{"compound": "Ru3Ta", "space_group": "I4/mmm", "method": "MACE-MPA-0 (machine-learned potential)", "volume [Å³ per atom]": 14.8}
{"compound": "rock-salt InSb", "space_group": "Fm-3m", "system": "at 1 GPa", "method": "MACE-MPA-0 (machine-learned potential)", "volume [Å³ per atom]": 28.0, "experimental value": "InSb (F-43m) at ambient pressure: volume 33.85 Å³/atom (diffraction)"}
{"compound": "Al4NiCoRh2", "space_group": "P4/mmm", "method": "MACE-MPA-0 (machine-learned potential)", "volume [Å³ per atom]": 12.7}
{"compound": "CoTi", "space_group": "Pm-3m", "method": "GGA-PBEsol", "remark": "not the ground state", "volume [Å³ per atom]": 12.7}
{"compound": "CuAgBa2Te2F2", "space_group": "P-4m2", "method": "GGA-PBEsol", "volume [Å³ per atom]": 23.0}
{"compound": "Fe5GaSi2", "space_group": "I4/mmm", "method": "LDA", "volume [Å³ per atom]": 10.3}
{"compound": "YCuS2", "space_group": "C2/m", "method": "GGA-PBEsol", "volume [Å³ per atom]": 19.7, "experimental value": "YCuS2 (Pnma): volume 21.06 Å³/atom (diffraction)"}
{"compound": "Ba6Ni5O15", "space_group": "R32", "system": "+2% biaxial strain in the (10-10) plane", "method": "GGA-PBEsol", "volume [Å³ per atom]": 13.9}